Pr2O2Se (P-3m1): theory against experiment

Lattice constant c. Calculations give 6.928 Å with DFT-PBEsol. Experiment gives 7.031 Å (diffraction) and 7.04 Å (hexagonal).